We ran r²SCAN on Cd3ZnS2Se2 (R3m) and found that its enthalpy of formation is -0.81 eV per atom.
When Ti3NbPt2 (P4/mmm) is calculated with PET-OMAD-S (machine-learned potential), the volume is 15.7 A^3/atom.
When ceria (CeO2) (Fm-3m) (-4.5% biaxial strain in the (110) plane) is calculated with LDA+U, the static k value is 19.3. Experiment gives unstrained CeO2 (Fm-3m) a static permittivity of 23 (microwave dielectric resonator).
We ran r²SCAN on Cd2Mg3ZnTe6 (P1) and found that its enthalpy of formation is -0.81 eV per atom.
When BaCu2GeS4 (P3121) (-0.8% biaxial strain in the (0001) plane) is calculated with revPBE0, the calculated direct band gap is 3.253 eV. In the lab, unstrained BaCu2GeS4 (P3121) shows a band gap of 2.47 eV (powder).
We ran r2SCAN+D3(BJ) on BiInSb2S6 (Cm) and found that its shortest S–neighbor distance in the first coordination shell is 2.486 Å and its d_max from S to its first coordination shell is 3.152 Å.
We ran HSE on Ba2Ag5LaSe5S (Cm) and found that its electron effective mass m* is 0.57 m0.
When MgWRh2 (P4/mmm) is calculated with LDA, the density of states N(E) averaged over approximately E_F ± 0.2 eV is 0.642 states/eV per atom and the mean carrier speed at the Fermi energy is 5.150 10⁵ m/s.
When AgNaSn2Cl6 (R3) is calculated with SCAN+rVV10 (remark: doubtful: it includes the strain energy of another functional's geometry), the enthalpy of formation is -1.21 eV per atom.
When Sc4InN5 (Immm) is calculated with r²SCAN, the volume is 11.6 A^3/atom.
We ran GGA-PBEsol on RbKO (P42/mmc) and found that its lowest optical-branch frequency at the BZ center (negative for an imaginary mode) is 30.28 1/cm, its direction-averaged optical dielectric constant is 3.416 and its static refractive index n(0) averaged over directions is 1.848.
When KN3 (R-3m) (shear strain of +4.5% between the [1-100] and [11-20] directions) is calculated with HSE06+BSE (remark: doubtful: the k-points may have missed a band edge, or a crossing of bands), the ground-state direct-exciton binding energy is 4.064 eV.
We ran r²SCAN on MgZrN2 (R-3m) (remark: without LO-TO splitting) and found that its ω_max(Γ) is 643 1/cm.
When IrPdSi2 (Pmc21) is calculated with r2SCAN+rVV10, the volume is 14.4 A^3/atom.
When F (P63/m) (under 2 GPa pressure) is calculated with r2SCAN+D3(BJ), the volume is 13.3 A^3/atom.
We ran TASK on TiO (P-62m) and found that its calculated electronic band gap is 0.00 eV.
We ran r²SCAN on Hg2Zn5S4Se3 (R3m) (remark: doubtful: the gap is so narrow that the bands may be inverted) and found that its directional harmonic mean hole mass ⟨1/m_h*⟩⁻¹ is 0.274 m0.
When CdZnTe2 (R3m) is calculated with r²SCAN (remark: without LO-TO splitting), the ω_max(Γ) is 184 1/cm.
We ran r²SCAN on CuScS2 (I-42d) (shear strain of +1.12% between the [001] and [110] directions) and found that its lowest optical-branch frequency at the BZ center (negative for an imaginary mode) is 65.47 1/cm, its direction-averaged optical dielectric constant is 7.555 and its static refractive index n(0) averaged over directions is 2.749.
We ran r²SCAN on RbTlPdF3Br (Pm) ((001) biaxial strain, ε_∥ = +2%, ε_⊥ = 0) (remark: without LO-TO splitting) and found that its ω_max(Γ) is 495 1/cm.
We ran r²SCAN on Ti4Ru3Al (P4/mmm) and found that its enthalpy of formation is -0.71 eV per atom.
When In2Au3Sb5 (R3m) is calculated with PET-OMAD-S (machine-learned potential) (remark: without LO-TO splitting), the ω_max(Γ) is 167 1/cm.
When AgCuMgSnTe4 (I-4) (+2% uniaxial strain along [001]) is calculated with r²SCAN, the volume is 31.9 A^3/atom.
When Ti2MoAl5 (Pmm2) is calculated with GGA-PBEsol, the volume is 15.3 A^3/atom.
When V2Re (P-3m1) is calculated with r²SCAN, the density of states N(E) averaged over approximately E_F ± 0.2 eV is 0.600 states/eV per atom, the mean carrier speed at the Fermi energy is 4.960 10⁵ m/s, the orientationally averaged unscreened plasma frequency is 6.130 eV, the Drude plasma frequency for light polarized in the basal plane is 5.916 eV, the intraband plasma energy for polarisation parallel to the c axis is 6.539 eV and the (ρλ)_avg over directions is 8.668 10⁻¹⁶ Ω m².
We ran GGA-PBEsol on CaCu2As2 (P-3m1) and found that its ρλ along the c-axis is 30.22 10⁻¹⁶ Ω m².
When GaAl2Bi3 (Imm2) is calculated with TM, the calculated electronic band gap is 0.00 eV.
We ran SevenNet-0 (machine-learned potential) on Co2In2Ge (P-3m1) and found that its elastic tensor component C44 is 29.58 GPa, its Poisson's ratio from the Hill-averaged bulk and shear moduli is 0.417, its longitudinal sound speed in the polycrystalline material is 4.034 km s⁻¹, its v_t (polycrystal) is 1.523 km s⁻¹ and its Debye temperature derived from elastic moduli is 202.8 K.
We ran PET-OMAD-S (machine-learned potential) on MgScZr2C (P4/mmm) (remark: without LO-TO splitting) and found that its ω_max(Γ) is 519 1/cm.
When Sr2Sb2O2S3 (C2/m) (-1.2% biaxial strain parallel to (001)) is calculated with r²SCAN, the d_max from S to its first coordination shell is 3.352 Å and the strain component in the direction normal to (001) is 0.698 %.
When AgAlTe2 (I-42d) is calculated with HSE, the calculated electronic band gap is 2.07 eV. In the lab, it shows a band gap of 2.27 eV (chalcopyrite, direct).
We ran r²SCAN on half-Heusler MgPtSb and found that its lowest optical-branch frequency at the BZ center (negative for an imaginary mode) is 134.2 1/cm.